DFT results

defect chalcopyrite zinc aluminum telluride / r²SCAN / shear modulus 22 GPa / Young's modulus 54 GPa
CdP2 (P43212) / r2SCAN+rVV10 / shear modulus 35 GPa / Young's modulus 90 GPa
Sc6Ti2O13 (Cm) / r²SCAN / shear modulus 63.7 GPa / Young's modulus 169 GPa
ZrSn₃O₈ (P2/m) / r²SCAN / shear modulus 98 GPa / Young's modulus 254 GPa
CrRh₃O₆ (R-3) / r²SCAN / shear modulus 111 GPa / Young's modulus 290 GPa
FeCo₃ (Fm-3m) / r²SCAN / shear modulus 104 GPa / Young's modulus 267 GPa
Cs₂Rb₃KTa₂O₈ (R3) / r²SCAN / shear modulus 9 GPa / Young's modulus 22 GPa
PbBiFeTiO₆ (R3) / r2SCAN+U / shear modulus 29 GPa / Young's modulus 80 GPa
Ga₂AlP₃ (Pmma) / r²SCAN / shear modulus 53 GPa / Young's modulus 132 GPa
InAl₂Sb₃ (Amm2) / r2SCAN+rVV10 / shear modulus 24 GPa / Young's modulus 61 GPa
K₅Cu₃O₄ (P2₁) / r2SCAN+U / shear modulus 11 GPa / Young's modulus 30 GPa
Pd₃GeO₈ (R-3m) / r²SCAN / shear modulus 60 GPa / Young's modulus 150 GPa
AlSi₂C₂N (P3m1) / r2SCAN+rVV10 / shear modulus 171 GPa / Young's modulus 408 GPa
L12 ScGa₃ / r²SCAN / shear modulus 42 GPa / Young's modulus 108 GPa
K4(O2)Cl2 (I4/mmm) / r2SCAN+rVV10 / shear modulus 11 GPa / Young's modulus 27 GPa
Na₃IrB (P4/nmm) / r²SCAN / shear modulus 17 GPa / Young's modulus 40 GPa
TlLaTeSe (F-43m) / r²SCAN / shear modulus 18 GPa / Young's modulus 47 GPa
ZnPdO3 (R-3) / r2SCAN+rVV10 / shear modulus 53 GPa / Young's modulus 146 GPa
Sr₁₂Sn₄OS₁₅ (I-43m) / r²SCAN / shear modulus 28 GPa / Young's modulus 69 GPa
Cs6TaVTe8 (Pmn21) / r2SCAN+rVV10 / shear modulus 6 GPa / Young's modulus 15 GPa
CuBe₄CoO₆ (R-3m) / r2SCAN+U / shear modulus 119 GPa / Young's modulus 302 GPa
PbGa2Al2O7 (C2/c) / r²SCAN / shear modulus 38 GPa / Young's modulus 102 GPa
MgSnTe₂ (P4/mmm) / r2SCAN+rVV10 / shear modulus 31 GPa / Young's modulus 76 GPa
Ce₃MnC₃ (Cmcm) / r²SCAN / shear modulus 57 GPa / Young's modulus 144 GPa
Hg₄As₃P₅ (P1) / r2SCAN+rVV10 / shear modulus 18 GPa / Young's modulus 46 GPa
Nb₅As₄Se (P-6m2) / GGA-PBEsol / shear modulus 108 GPa / Young's modulus 268 GPa
HgGe₃Si₄As₂ (P-3m1) / r2SCAN+rVV10 / shear modulus 27 GPa / Young's modulus 66 GPa
NaMg₂Bi₂ (C2/m) / LDA / shear modulus 14 GPa / Young's modulus 36 GPa
Pd8AuGe2 (C2/m) / r²SCAN / shear modulus 41 GPa / Young's modulus 113 GPa
vanadium digermanide (P6₂22) / r²SCAN / shear modulus 114 GPa / Young's modulus 271 GPa
Sn₈Si₄TeSe₅S₁₀ (P1) / r2SCAN+rVV10 / shear modulus 12 GPa / Young's modulus 30 GPa
orthorhombic trizirconium tetranitride / r²SCAN / shear modulus 97 GPa / Young's modulus 250 GPa; vs lab value: Zr3N4 (Pnma): Young's modulus = 171.5 GPa (film, mean of five paired hardness and modulus readings)